{"compound": "Zr2RuZn", "space_group": "P4/mmm", "system": "on the lattice of Ti2RuZn", "method": "DFT (r2SCAN)", "e-ph resistivity at 300 K (I ∥ ab) [μΩ·cm]": 13.94, "phonon-limited electrical resistivity ρc at 300 K [μΩ·cm]": 18.66, "electron-phonon coupling constant λ": 0.278, "mean free path le of conduction electrons at 300 K [nm]": 10.57}
{"compound": "ScZrAu6", "space_group": "P4/mmm", "system": "same cell size and shape as ScZrRh6", "method": "DFT-PBEsol", "e-ph resistivity at 300 K (I ∥ ab) [μΩ·cm]": 43.16, "phonon-limited electrical resistivity ρc at 300 K [μΩ·cm]": 38.03, "electron-phonon coupling constant λ": 0.513, "mean free path le of conduction electrons at 300 K [nm]": 3.292}
{"compound": "Ni2CuZn5", "space_group": "I4/mmm", "method": "DFT (r2SCAN)", "e-ph resistivity at 300 K (I ∥ ab) [μΩ·cm]": 6.989, "phonon-limited electrical resistivity ρc at 300 K [μΩ·cm]": 6.258, "electron-phonon coupling constant λ": 0.284, "mean free path le of conduction electrons at 300 K [nm]": 12.49}
{"compound": "Y3AlN", "space_group": "Pm-3m", "system": "-1.6% (111) biaxial strain", "method": "DFT (r2SCAN)", "e-ph resistivity at 300 K (I ∥ ab) [μΩ·cm]": 24.09, "phonon-limited electrical resistivity ρc at 300 K [μΩ·cm]": 24.49, "electron-phonon coupling constant λ": 0.220, "mean free path le of conduction electrons at 300 K [nm]": 9.437}
{"compound": "WNb", "space_group": "P42/mmc", "system": "same cell size and shape as WMo", "method": "DFT-PBEsol", "e-ph resistivity at 300 K (I ∥ ab) [μΩ·cm]": 41.01, "phonon-limited electrical resistivity ρc at 300 K [μΩ·cm]": 49.54, "electron-phonon coupling constant λ": 0.580, "mean free path le of conduction electrons at 300 K [nm]": 3.040}
{"compound": "hafnium indium carbide", "space_group": "R3m", "method": "DFT (r2SCAN)", "e-ph resistivity at 300 K (I ∥ ab) [μΩ·cm]": 8.736, "phonon-limited electrical resistivity ρc at 300 K [μΩ·cm]": 87.77, "electron-phonon coupling constant λ": 0.157, "mean free path le of conduction electrons at 300 K [nm]": 19.88, "experiment": "Hf2InC (P63/mmc): resistivity 19 μΩ cm (300 K), resistivity 20 μΩ cm (polycrystal, 295 K)"}
{"compound": "SrZnPdGe2", "space_group": "I-4m2", "method": "DFT (r2SCAN)", "e-ph resistivity at 300 K (I ∥ ab) [μΩ·cm]": 22.80, "phonon-limited electrical resistivity ρc at 300 K [μΩ·cm]": 16.22, "electron-phonon coupling constant λ": 0.442, "mean free path le of conduction electrons at 300 K [nm]": 7.746}
{"compound": "LaZnSi", "space_group": "P63/mmc", "method": "DFT (r2SCAN)", "e-ph resistivity at 300 K (I ∥ ab) [μΩ·cm]": 46.77, "phonon-limited electrical resistivity ρc at 300 K [μΩ·cm]": 82.02, "electron-phonon coupling constant λ": 0.525, "mean free path le of conduction electrons at 300 K [nm]": 3.469}
{"compound": "ZrTaAg", "space_group": "P4/nmm", "method": "DFT (r2SCAN)", "e-ph resistivity at 300 K (I ∥ ab) [μΩ·cm]": 27.66, "phonon-limited electrical resistivity ρc at 300 K [μΩ·cm]": 40.71, "electron-phonon coupling constant λ": 0.636, "mean free path le of conduction electrons at 300 K [nm]": 3.933}
{"compound": "LaNiGe", "space_group": "I41md", "system": "same cell size and shape as LaIrGe", "method": "DFT (r2SCAN)", "e-ph resistivity at 300 K (I ∥ ab) [μΩ·cm]": 130.7, "phonon-limited electrical resistivity ρc at 300 K [μΩ·cm]": 206.3, "electron-phonon coupling constant λ": 0.996, "mean free path le of conduction electrons at 300 K [nm]": 1.790}
{"compound": "YPd2Al3", "space_group": "P6/mmm", "method": "DFT (r2SCAN)", "e-ph resistivity at 300 K (I ∥ ab) [μΩ·cm]": 17.65, "phonon-limited electrical resistivity ρc at 300 K [μΩ·cm]": 10.77, "electron-phonon coupling constant λ": 0.415, "mean free path le of conduction electrons at 300 K [nm]": 10.56}
{"compound": "Pt5Cu", "space_group": "P4/mmm", "method": "DFT-PBEsol", "e-ph resistivity at 300 K (I ∥ ab) [μΩ·cm]": 11.63, "phonon-limited electrical resistivity ρc at 300 K [μΩ·cm]": 14.48, "electron-phonon coupling constant λ": 0.480, "mean free path le of conduction electrons at 300 K [nm]": 5.697}
{"compound": "ordered ScTe0.5S0.5", "space_group": "R-3m", "system": "same cell size and shape as Y2TeS", "method": "DFT-PBEsol", "remark": "doubtful", "e-ph resistivity at 300 K (I ∥ ab) [μΩ·cm]": 70.29, "phonon-limited electrical resistivity ρc at 300 K [μΩ·cm]": 387.1, "electron-phonon coupling constant λ": 0.227, "mean free path le of conduction electrons at 300 K [nm]": 7.250}
{"compound": "Sr2AuAl7", "space_group": "P-4m2", "method": "DFT (r2SCAN)", "e-ph resistivity at 300 K (I ∥ ab) [μΩ·cm]": 13.66, "phonon-limited electrical resistivity ρc at 300 K [μΩ·cm]": 101.9, "electron-phonon coupling constant λ": 0.254, "mean free path le of conduction electrons at 300 K [nm]": 12.56}
{"compound": "ordered RuGa0.5Al0.5", "space_group": "P4/mmm", "system": "same cell size and shape as Co2GaAl", "method": "DFT (r2SCAN)", "e-ph resistivity at 300 K (I ∥ ab) [μΩ·cm]": 4.935, "phonon-limited electrical resistivity ρc at 300 K [μΩ·cm]": 4.991, "electron-phonon coupling constant λ": 0.302, "mean free path le of conduction electrons at 300 K [nm]": 11.85}
{"compound": "La3RhAl3Ge2", "space_group": "P-62m", "method": "DFT (r2SCAN)", "e-ph resistivity at 300 K (I ∥ ab) [μΩ·cm]": 76.14, "phonon-limited electrical resistivity ρc at 300 K [μΩ·cm]": 52.41, "electron-phonon coupling constant λ": 0.310, "mean free path le of conduction electrons at 300 K [nm]": 6.002}
{"compound": "HfZnAl2", "space_group": "P4/mmm", "method": "DFT-PBEsol", "e-ph resistivity at 300 K (I ∥ ab) [μΩ·cm]": 6.760, "phonon-limited electrical resistivity ρc at 300 K [μΩ·cm]": 5.613, "electron-phonon coupling constant λ": 0.182, "mean free path le of conduction electrons at 300 K [nm]": 23.09}
{"compound": "Ti6CuTe2", "space_group": "P-62m", "method": "DFT-PBEsol", "remark": "doubtful", "e-ph resistivity at 300 K (I ∥ ab) [μΩ·cm]": 250.5, "phonon-limited electrical resistivity ρc at 300 K [μΩ·cm]": 22.28, "electron-phonon coupling constant λ": 0.216, "mean free path le of conduction electrons at 300 K [nm]": 4.473}
{"compound": "Nb2PtAu", "space_group": "P4/mmm", "system": "same cell size and shape as Nb2PtNi", "method": "DFT (r2SCAN)", "e-ph resistivity at 300 K (I ∥ ab) [μΩ·cm]": 8.619, "phonon-limited electrical resistivity ρc at 300 K [μΩ·cm]": 10.93, "electron-phonon coupling constant λ": 0.351, "mean free path le of conduction electrons at 300 K [nm]": 10.00}
{"compound": "SrMgZn3", "space_group": "I-4m2", "method": "DFT (r2SCAN)", "e-ph resistivity at 300 K (I ∥ ab) [μΩ·cm]": 13.38, "phonon-limited electrical resistivity ρc at 300 K [μΩ·cm]": 15.59, "electron-phonon coupling constant λ": 0.482, "mean free path le of conduction electrons at 300 K [nm]": 7.534}
{"compound": "AlSc4Zr", "space_group": "P4/mmm", "method": "DFT (r2SCAN)", "e-ph resistivity at 300 K (I ∥ ab) [μΩ·cm]": 77.10, "phonon-limited electrical resistivity ρc at 300 K [μΩ·cm]": 134.4, "electron-phonon coupling constant λ": 0.565, "mean free path le of conduction electrons at 300 K [nm]": 2.037}
{"compound": "NbW3Mo2C3", "space_group": "P3m1", "method": "DFT (r2SCAN)", "e-ph resistivity at 300 K (I ∥ ab) [μΩ·cm]": 18.04, "phonon-limited electrical resistivity ρc at 300 K [μΩ·cm]": 13.81, "electron-phonon coupling constant λ": 0.459, "mean free path le of conduction electrons at 300 K [nm]": 6.615}
{"compound": "RuNi4Al5", "space_group": "P4/mmm", "method": "DFT (r2SCAN)", "e-ph resistivity at 300 K (I ∥ ab) [μΩ·cm]": 8.793, "phonon-limited electrical resistivity ρc at 300 K [μΩ·cm]": 13.01, "electron-phonon coupling constant λ": 0.248, "mean free path le of conduction electrons at 300 K [nm]": 13.18}
{"compound": "ScRuCoP2", "space_group": "I-4m2", "method": "DFT (r2SCAN)", "e-ph resistivity at 300 K (I ∥ ab) [μΩ·cm]": 29.32, "phonon-limited electrical resistivity ρc at 300 K [μΩ·cm]": 13.14, "electron-phonon coupling constant λ": 0.362, "mean free path le of conduction electrons at 300 K [nm]": 7.427}